Within PBE, CSi$_{2}$O$_{6}$ (space group C2) (remark: without LO-TO splitting) is found to have a highest optical phonon frequency at Γ of 1146 1/cm.
GeO$_{2}$ (space group I4$_{1}$/amd) was studied in WC, where its computed minimum direct band gap equals 2.635 eV. In experiments on GeO2 (rutile, P42/mnm), the band gap is 4.68 eV (10 K, optical absorption).
Within PBEsol, GaAl$_{4}$P$_{7}$N$_{12}$ (space group P3m1) is found to have a N(E) within ~0.4 eV of E$_{F}$ of 0.171 states/eV per atom.
Pb$_{2}$SSe (space group P2$_{1}$/m) (uniaxial strain ε = +2.4% along [001]) was studied in PBE (remark: doubtful), where its electron effective mass equals 0.15 m0.
MgCdHgTe3 (space group P3m1) was studied in PBEsol (remark: without LO-TO splitting), where its highest optical phonon frequency at Γ equals 251 1/cm.
Within PBE0, Li$_{5}$BiO (lithium bismuth oxide) (space group F$\bar{4}$3m) is found to have a computed minimum direct band gap of 1.246 eV.
Within SevenNet-0 (machine-learned potential), Mg2GeSiN4 (space group Pc) is found to have a formation enthalpy of -0.92 eV atom⁻¹.
Within HSE06, LiYTe$_{2}$ (lithium yttrium telluride) (space group R3m) is found to have a computed electronic band gap of 2.25 eV.
Within WC, Sr$_{2}$PbTiO$_{6}$ (strontium lead titanium oxide) (space group P4/mmm) (remark: doubtful: it includes the strain energy of another functional's geometry) is found to have a formation enthalpy of -2.41 eV atom⁻¹.
HfZrO$_{4}$ (hafnium zirconium oxide) (space group C2/m) was studied in PBEsol (remark: doubtful: it includes the strain energy of another functional's geometry), where its formation enthalpy equals -3.46 eV atom⁻¹.
CdZn$_{5}$O$_{6}$ (cadmium zinc oxide) (space group Pmm2) ((001)-plane biaxial strain: +1.6%) was studied in PBEsol, where its electron effective mass equals 0.09 m0.
Within PBE+U, Gd6WO12 (space group R-3) is found to have an a-axis lattice constant of 10.01 Å and a unit cell dimension c of 9.561 Å.
Within PBEsol, Na$_{3}$Cl$_{2}$F (space group I4/mmm) is found to have a V/N of 19.2 Å³/atom.
Within PET-OMAD-S (machine-learned potential), SrAg$_{2}$Si$_{2}$ (strontium silver silicide) (space group I4/mmm) ((001)-plane biaxial strain: +2%) is found to have a V/N of 20.0 Å³/atom. As measured, unstrained SrAg2Si2 (I4/mmm) has a volume of 20.11 Å³/atom (diffraction).
Within GLLB-SC, Li$_{2}$BiNbO$_{6}$ (lithium bismuth niobium oxide) (space group R3) (under uniaxial strain of +1.5% in the [0001] direction, other dimensions fixed) is found to have a computed minimum direct band gap of 3.238 eV.
ScInN$_{2}$ (scandium indium nitride) (space group Cm) was studied in PET-MAD-S 1.6+D3(BJ) (machine-learned potential), where its formation enthalpy equals -1.15 eV atom⁻¹.